Calculated properties

[mTASK] ordered InSe0.75S0.25 (R3m, #160), substitutional Pb on the In site (PbIn) (site 1 of 4), 1 out of 16 (remark: doubtful: the moment doesn't fit the electron count, so bands are partly filled on this k-mesh): computed largest energy gap near the Fermi level = 0.423 eV, computed energy gap between occupied and unoccupied states = 0.000 eV
[r2SCAN+SOC] ZrMoN2 (R-3, #148), substitutional Hf on the Zr site (HfZr) (site 2 of 2), 1 out of 12: ΔE_sub = -0.06 eV
[LDA] Rb2SeCl6 (Fm-3m), W substituting for Se, 1 in 4: net μ_spin per cell = 2 Bohr magnetons, largest on-site spin moment = 1.518 Bohr magnetons
[r²SCAN] LuIrAl (P-62m, #189), (10-10) surface plane, 6.0 Å thin film (remark: doubtful): DOS within ~0.2 eV of E_F = 0.500 states/eV per atom
[GW (G0W0@r2SCAN)] wurtzite-derived MgGeN2, substitutional W on the Mg site (WMg), 1 out of 8: computed largest energy gap near the Fermi level = 2.542 eV, computed energy gap between occupied and unoccupied states = 0.623 eV [expt.: MgGeN2 (Pna21): band gap = 4.28 eV (film, optical transmittance)]
[PBEsol] Li2UBr6 (C2/m, #12), (110) surface plane, 11.4 Å thin film: electron affinity = 4.92 eV
[r²SCAN] TiNbCAs (P-6m2, #187), substitutional Sb on the As site (SbAs) (next to 6 Ti), 1 out of 8: DOS within ~0.4 eV of E_F = 0.345 states/eV per atom
[B3PW91] ordered In0.625Al0.375Sb (Amm2, #38), substitutional P on the Sb site (PSb) (site 4 of 6), 1 out of 16: computed largest energy gap near the Fermi level = 1.156 eV, computed energy gap between occupied and unoccupied states = 1.156 eV